DFT-r2SCAN gives Sc2InGaN4 in P2/m a V/N of 11 Å³/atom.
MACE-MPA-0 (machine-learned potential) predicts that TiPdSi in P-62m has a V/N of 15 Å³/atom.
WC gives Sr2HgO3 in R-3m a V/N of 19 Å³/atom.
DFT-r2SCAN predicts that LiRbKSb in F-43m has a V/N of 37 Å³/atom.
DFT-r2SCAN gives 15R-zinc sulfide a V/N of 20 Å³/atom. When ZnS (R3m) is measured, the volume is 19.85 Å³/atom (15-layer polytype, diffraction).
DFT (LDA) predicts that RuIrGa2 in Fm-3m has a V/N of 13 Å³/atom.
DFT-HSE06 gives ScCuSn in P6_3mc a V/N of 19 Å³/atom.
DFT-HSE06 gives Pb3SiGe8 in P1 a V/N of 27 Å³/atom.